First-principles data

1. ordered Sn0.25Ge0.75 in R3m, Sb on the Ge site (next to 4 Ge), biaxially strained by +0.5% in the (0001) plane ({111} in cubic notation), substituted fraction 1/21: PBEsol substitution energy E_sub 0.5 eV
2. rhombohedral CrCl3: r²SCAN max. atomic spin moment ms 2.776 μ_B; vs expt.: ordered moment = 2.86 μB (single crystal, for Cr, 5.5 K, single-crystal neutron diffraction)
3. SnSi2CGe2 in Cm, (010) surface, 5.5 Å film: PBE density of electronic states g(E) within roughly 0.2 eV on either side of the Fermi level 0.354 states/eV per atom
4. CuCo in P-6m2, (11-20) surface plane, 7.4 Å thick film: PBEsol work function φ 4.5 eV
5. Mn2NiZn in P4/mmm, (110) surface, 8.3 Å film: PBE average nearest-neighbor distance 2.503 Å, geometric slab thickness excluding atomic radii 6.335 Å, separation of the closest pair of atoms 2.398 Å
6. GaAl5NP2As3 in Cm, neutral Ga interstitial, simulation box of 36 atoms: r²SCAN maximum atomic displacement in the host lattice 0.751 Å
7. GeSi2N4 in Imma, neutral Ge-on-Si antisite (4-fold site), 28-atom supercell, elemental reference states: PET-OMat-S (machine-learned potential) E_form 2.0 eV
8. ordered Hf0.25Ti0.75O2 in Cm, Sb on the Ti site (site 3 of 3), 16.7% Sb doping: MS2 cell spin magnetic moment 0.996 μ_B, max. atomic spin moment ms 0.249 μ_B
9. ordered Ba0.5Sr0.5Hf0.25Zr0.75O3 in P4mm: optB86b-vdW calculated electronic band gap 3.4 eV
10. Fe in Fm-3m: PBEsol (remark: doubtful) density of electronic states g(E) within roughly 0.4 eV on either side of the Fermi level 1.613 states/eV per atom
11. rocksalt HfC, (001) surface plane, 6.9 Å thick film: PBEsol density of electronic states g(E) within roughly 0.2 eV on either side of the Fermi level 0.171 states/eV per atom
12. ZrNa4CO6 in C2, (100) surface plane, 14.0 Å thick film: PBEsol E_vac − E_VBM 4.4 eV
13. NbYO4 in P2_1, neutral Nb vacancy, simulation box of 24 atoms: PBE cell spin magnetic moment 0.979 μ_B, max. atomic spin moment ms 0.420 μ_B
14. CoFeMn in P3m1: PBEsol (remark: doubtful) net magnetic moment μ 0.1 Bohr magnetons per atom
15. Li, (11-20) film, about 8 Å thick, with Y for the outermost Li: PBE calculated electronic band gap 0.0 eV
16. t-HfO2, Sn on the Hf site, (001)-oriented, in-plane biaxial strain of +0.75%, 1 of 8 sites doped: PBE a 3.616 Å, c lattice constant 5.225 Å, mean dopant–neighbour distance over the 4 closest atoms 2.031 Å, per-atom volume change ΔV/V0 0.208 %
17. face-centered cubic Au: PBE a 4.156 Å; vs expt.: a = 4.079 Å (fcc, 298 K, X-ray diffraction)
18. Rb2SiBrI5 in I4mm, (100) surface plane, 7.9 Å thick film: PBEsol E_vac − E_VBM 5.7 eV
19. NbVC in P21/m: PBEsol density of electronic states g(E) within roughly 0.2 eV on either side of the Fermi level 0.594 states/eV per atom
20. ordered CrICl0.5Br1.5, 2D sheet: r²SCAN (remark: doubtful) E_vac − E_VBM 6.7 eV
21. PbSe, (110)-cut slab, t ≈ 15 Å, outermost Pb atoms replaced with Cd: PBE E_vac − E_VBM 4.7 eV
22. GeS2O6 in P2_1/c: r²SCAN (remark: doubtful) mh* (harmonic average over directions) 4.156 mₑ
23. MnNbN in I4_1md, (110) surface plane, 4.5 Å thick film: PBE work function φ 3.5 eV
24. GaInNAs in P3m1, (11-20) surface plane, 3.8 Å thick film: PBEsol calculated direct band gap 1.829 eV